Computed values

Compound & Space group & Case & Method & Remark & Result & expt. \\
\hline
ScLa & P-3m1 & - & r²SCAN & - & enthalpy of formation 0.07 eV atom⁻¹ & - \\
TeO2 & Pmc2_1 & - & rVV10 & - & cell volume per atom 15.8 A^3/atom & TeO2 (P41212): volume = 14.70 Å³/atom (diffraction) \\
TiGeSi & C2/m & - & SevenNet-l3i5 (machine-learned potential) & doubtful: it relaxed to a cell whose proportions differ from the given one's by over 8% & cell volume per atom 15.2 A^3/atom & - \\
MgIrAgAl & F-43m & with the lattice vectors of MgIrRhAl & GGA-PBEsol & - & DOS near E_F (about ±0.2 eV) 0.322 states/eV per atom; mean Fermi speed 8.972 10⁵ m/s; Drude plasma energy ħω_p averaged over directions 7.416 eV; direction-averaged ρλ 8.982 10⁻¹⁶ Ω m² & - \\
Ba3Lu2O7 & I4/mmm & at 6 GPa & GGA-PBEsol & without LO-TO splitting & highest Γ-point phonon frequency 595 cm^-1 & - \\
CaScAu2Pb2 & P-3m1 & - & HSE & - & calculated band gap 0.00 eV & - \\
MgCd2Se3 & Cmc2_1 & biaxially strained by -1% in the (001) plane & r²SCAN & without LO-TO splitting & highest Γ-point phonon frequency 286 cm^-1 & - \\
Ta2Si & I4/mcm & +2.4% uniaxial strain along [100] & MACE-MPA-0 (machine-learned potential) & - & lowest zone-center optical phonon frequency (negative if imaginary) 82.97 cm^-1 & - \\
TlInSeCl6 & I-4 & - & HSE & - & calculated band gap 2.91 eV & - \\
Ru4HfSi3 & Im-3m & - & r²SCAN & - & S-wave velocity of the polycrystalline material 3.491 km/s; Debye temperature from elastic constants 488.3 K & - \\
Mg2PbSiSb4 & I-4 & biaxially strained by +1.6% in the (001) plane & HSE12 & - & calculated E_g (direct) 0.993 eV; energy difference ΔE with respect to the unstrained lattice 2.749 meV atom⁻¹; mean biaxial stress (tension positive) 0.833 GPa & - \\
MoB3 & R-3m & +2.4% biaxial strain in the (0001) plane & CHGNet 0.3.0 (machine-learned potential) & - & energy difference ΔE with respect to the unstrained lattice 10.76 meV atom⁻¹; mean biaxial stress (tension positive) 7.592 GPa & - \\
CaS2 & I4/mcm & with the lattice vectors of BaS2 & DFT-LDA & - & calculated band gap 0.86 eV & - \\
HfTi2Pt4Sb4 & I-42m & - & PET-MAD-S 1.6 (machine-learned potential) & - & cell volume per atom 22.3 A^3/atom & - \\
FeAu3 & Pmmn & - & PET-OMat-S (machine-learned potential) & - & lowest zone-center optical phonon frequency (negative if imaginary) 41.71 cm^-1 & - \\
V2Al & I4/mmm & - & PET-OMAD-S (machine-learned potential) & - & K_0 144 GPa & - \\